Calculated properties

* LiSm2FeO6 (R-3): r²SCAN+U formation enthalpy -2.73 eV atom⁻¹
* Eu<sub>2</sub>O<sub>6</sub>S (C2/c): r2SCAN meta-GGA elastic constant C<sub>44</sub> 67.5 GPa, elastic constant C<sub>55</sub> 45.5 GPa, elastic constant C<sub>66</sub> 38.2 GPa, elastic constant C<sub>15</sub> -11.2 GPa, elastic constant C<sub>25</sub> 9.6 GPa, elastic constant C<sub>35</sub> 4.3 GPa
* AlGa<sub>3</sub>IrSr (Pmma): r2SCAN meta-GGA interband imaginary permittivity ε″ at 0.5 eV 18, interband imaginary permittivity ε″ at 0.75 eV 13, interband imaginary permittivity ε″ at 1 eV 14, interband imaginary permittivity ε″ at 1.25 eV 16, interband imaginary permittivity ε″ at 1.5 eV 20, interband imaginary permittivity ε″ at 2 eV 26
* BiMnO3 (Cc): HSE06 hybrid DFT calculated VBM–CBM gap 0.33 eV; vs measured: BiMnO3 (monoclinic distorted perovskite, C2/c): band gap = 0.9 eV (powder, soft X-ray emission and absorption)
* Pt<sub>2</sub>MgSc<sub>2</sub> (P4/mbm): r2SCAN meta-GGA absorption cross section per unit volume of a small sphere in water from 400 to 700 nm 21 μm²/μm³, absorption cross section per unit volume of a small sphere in water from 700 to 1350 nm 5.5 μm²/μm³
* InZn<sub>4</sub>Rh<sub>5</sub> (P4/mmm): r2SCAN meta-GGA shortest Rh–Zn distance 2.59 Å, shortest Rh–In distance 2.73 Å
* La3Ni2Pt2Ge4 (Immm): r2SCAN meta-GGA absorption cross section per unit volume of a small sphere in water from 400 to 700 nm 16 μm²/μm³, absorption cross section per unit volume of a small sphere in water from 700 to 1350 nm 8.1 μm²/μm³
* Al<sub>4</sub>PtRu<sub>3</sub> (Pmmm): r2SCAN meta-GGA interband imaginary permittivity ε″ at 0.5 eV 54, interband imaginary permittivity ε″ at 0.75 eV 34, interband imaginary permittivity ε″ at 1 eV 16, interband imaginary permittivity ε″ at 1.25 eV 8.9, interband imaginary permittivity ε″ at 1.5 eV 6.7, interband imaginary permittivity ε″ at 2 eV 9.4
* Zn<sub>2</sub>Ca<sub>2</sub>Ge (C2/m): r2SCAN meta-GGA Zn 3d orbital occupancy per atom 10, centre of gravity of the occupied Zn 3d states with respect to the Fermi energy -7.50 eV, Ge 4s orbital occupancy per atom 1.8, centre of gravity of the occupied Ge 4s states with respect to the Fermi energy -8.50 eV, Ge 4p orbital occupancy per atom 4.3, centre of gravity of the occupied Ge 4p states with respect to the Fermi energy -2.40 eV
* Co<sub>7</sub>Mg<sub>4</sub>As<sub>6</sub> (Im-3m): r2SCAN meta-GGA Co 3d PDOS at E<sub>F</sub> (states/eV/Co atom) 0.42, As 4s PDOS at E<sub>F</sub> (states/eV/As atom) 0.013, As 4p PDOS at E<sub>F</sub> (states/eV/As atom) 0.14
* WSrO<sub>4</sub> (P2<sub>1</sub>/c): r²SCAN shifted to the HSE06 gap direct-transition absorption onset at α = 1 × 10⁴ cm⁻¹ 6.46 eV, calculated offset of the absorption onset above the band gap 0.14 eV, direct-transition absorption onset at α = 10 × 10⁴ cm⁻¹ 6.61 eV, coefficient of direct absorption for 589 nm light 0.00 per μm, η<sub>max</sub> of an ideal 0.5 μm thick solar cell (direct transitions only) 0.0 %
* AgK<sub>3</sub>Rb<sub>2</sub>Br<sub>6</sub> (C2/m): r²SCAN+rVV10 m<sub>h</sub>* at 8° from [101] 7.6 m0, m<sub>h</sub>* at 7° from [10−1] 17 m0
* SnAl<sub>7</sub>Ba<sub>2</sub> (P-4m2): r2SCAN meta-GGA average Bader volume of Ba 27.1 Å³, average Bader volume of Al 22.6 Å³, average Bader volume of Sn 33.5 Å³
* tongbaite (Cr<sub>3</sub>C<sub>2</sub>): r2SCAN meta-GGA d ln M/d ln V 4.53, bulk modulus B 230 GPa; vs measured: bulk modulus = 319 GPa (polycrystal, ultrasonic interferometry)
* C<sub>21</sub>H<sub>17</sub>NO (P2<sub>1</sub>): r²SCAN+rVV10 valence-band separation E<sub>v1</sub> − E<sub>v2</sub> 0.12 eV
* GaZnAg<sub>5</sub> (P4/mmm): r2SCAN meta-GGA EFG V<sub>zz</sub> (Ga) -1.37 ×10²¹ V/m², η<sub>Q</sub>(Ga) 0.00, Ga quadrupolar coupling magnitude 5.66 MHz, highest nuclear quadrupole resonance frequency of gallium 2.83 MHz